DFT results

compound & space group & system & functional & remark & result & experimental value \\
\hline
SnGeS$_{2}$ & - & sheet, -1.5% in-plane uniaxial strain perpendicular to the shortest lattice vector & HSE06@PBE & - & ionization energy 5.05 eV & - \\
Zn$_{3}$Cd$_{3}$S$_{5}$Se & No. 156 & - & PBEsol & - & mean electron effective mass 0.13 m_e & - \\
infinite-layer CuCaO$_{2}$ & - & - & MACE-MPA-0 (machine-learned potential) & - & formation energy -1.92 eV/atom & - \\
MgKSb & No. 129 & -3% biaxial strain parallel to (110) & LDA & doubtful & mean electronic relative permittivity 7.761; long-wavelength refractive index (mean over directions) 2.786 & - \\
Ni$_{11}$Fe$_{4}$Mn & No. 8 & -1.2% biaxial strain parallel to (010) & PBE & - & lattice constant a 7.897 Å; lattice constant b 3.597 Å; lattice constant c 12.67 Å; density 8.596 g/cm³; mean distance to the nearest neighbour 2.466 Å; shortest distance from Mn to its first shell of neighbours 2.482 Å & - \\
Hg$_{6}$SSe$_{2}$Te$_{3}$ & No. 156 & +3.6% [0001]/[1-100] shear strain & Stillinger-Weber (force field) & - & energy relative to the unstrained cell 1.850 meV/atom; shear stress 0.539 GPa & - \\
Mo$_{3}$WS$_{4}$Se$_{4}$ & No. 156 & +3.6% [11-20]/[1-100] shear strain & PBE+D3(BJ) & doubtful: the gap is so narrow that the bands may be inverted & hole mass (harmonic mean over directions) 1.169 m_e & - \\
ZrTaTi2Si4 & Cmmm & - & PET-MAD-S 1.6 (machine-learned potential) & - & volume 15.8 Å³/atom & - \\
SnRu$_{2}$PbO$_{6}$ & No. 123 & - & MACE-MPA-0 (machine-learned potential) & - & shear modulus (Hill average) 46.66 GPa; Young's modulus (Hill average) 128.4 GPa; elastic constant C11 225.8 GPa; elastic constant C12 146.0 GPa; elastic constant C13 145.4 GPa; elastic constant C33 228.8 GPa & - \\
VSSe & No. 187 & ferromagnetic configuration & vdW-DF-cx & - & net magnetic moment 0.24 μB/atom & - \\
zinc-blende hafnium(IV) carbide & No. 216 & - & PBE & - & volume 16.2 Å³/atom & - \\
Ni6Al2BiSb & #25 & - & SCAN & doubtful: it includes the strain energy of another functional's geometry & formation energy -0.11 eV/atom & - \\
Ni$_{9}$MnFe$_{2}$ & No. 65 & - & LDA & - & net magnetic moment 1.17 μB/atom & - \\
NbBiK$_{2}$O$_{6}$ & No. 25 & - & PBEsol & - & lowest optical phonon at the zone centre (negative if imaginary) -171.6 cm⁻¹ & - \\
aluminium monoxycarbide (Al$_{2}$CO) & No. 216 & - & PBE+D4 & doubtful: it includes the strain energy of another functional's geometry & energy relative to the R3m order 8.515 meV/atom & - \\
Sn$_{3}$Si$_{7}$ & No. 160 & -2.4% biaxial strain parallel to (0001) & r2SCAN & - & lowest optical phonon at the zone centre (negative if imaginary) 46.88 cm⁻¹ & - \\
Lu$_{2}$CH$_{2}$ & No. 119 & at the lattice parameters of Y$_{2}$CH$_{2}$ & mBJ & - & mean electron effective mass 2.08 m_e & - \\
lanthanum orthoniobate (LaNbO$_{4}$) & No. 31 & - & PBE+rVV10L & - & calculated smallest direct gap 2.962 eV & LaNbO4 (C2/c): optical gap 4.35 eV (from a fit that allows for excitons, at an unstated temperature, by diffuse reflectance, on a powder) \\
Cu & Fm-3m & - & WC & - & volume 11.2 Å³/atom & volume 11.81 Å³/atom (diffraction) \\
WSrBa$_{2}$O$_{6}$ & No. 148 & -0.5% uniaxial strain parallel to [0001] & HSE06 & - & calculated band gap 4.46 eV & - \\
NbTaS$_{2}$Se$_{2}$ & - & sheet, uniaxial Δa/a$_{0}$ = +2%, with a the shortest lattice vector & PBEsol & - & transverse strain in the plane -0.371 % & - \\
ScGe$_{2}$SbTe$_{5}$ & No. 156 & +4.5% [1-100]/[0001] shear strain & r2SCANh & - & calculated band gap 0.73 eV & - \\
FeSi-type RuSi & P213 & +1.5% biaxial strain in the (001) plane & PBE & - & lowest optical phonon at the zone centre (negative if imaginary) 155.2 cm⁻¹ & - \\
ZnPb$_{2}$S$_{3}$ & No. 156 & - & GW (G0W0@PBE) & - & calculated smallest direct gap 2.117 eV & - \\
elemental selenium (Se) & No. 152 & +1.5% biaxial strain parallel to (0001) & LDA & - & calculated band gap 0.35 eV & unstrained Se (grey (trigonal), P3121): band gap 1.8 eV \\
Al$_{4}$Hf$_{8}$CN$_{3}$ & No. 164 & - & PET-OMat-S (machine-learned potential) & - & volume 16.1 Å³/atom & - \\
half-Heusler NiHfSi & - & +2.25% uniaxial strain parallel to [001] & GW (G0W0@PBEsol) & - & calculated band gap 1.17 eV & - \\
SnGeO$_{4}$ & No. 13 & +2% biaxial (001) strain at constant perpendicular cell length & PBE & doubtful & hole mass (harmonic mean over directions) 3.876 m_e; energy relative to the unstrained cell 10.32 meV/atom & - \\
argutite (germanium oxide) & - & +1% uniaxial strain parallel to [001] & GW (G0W0@PBE) & - & calculated smallest direct gap 3.174 eV & unstrained GeO2 (rutile, P42/mnm): band gap 4.6 eV (single crystal, spectroscopic ellipsometry) \\
cubic sodium tetraselenoantimonate & - & - & GW (G0W0@PBEsol) & - & calculated band gap 2.07 eV & - \\
Nb3Co3SnGeSi2 & Pm & - & PET-OMAD-S (machine-learned potential) & - & volume 15.2 Å³/atom & - \\
Al$_{4}$Hg$_{2}$Ni & No. 63 & - & PBE & - & volume 18.0 Å³/atom & - \\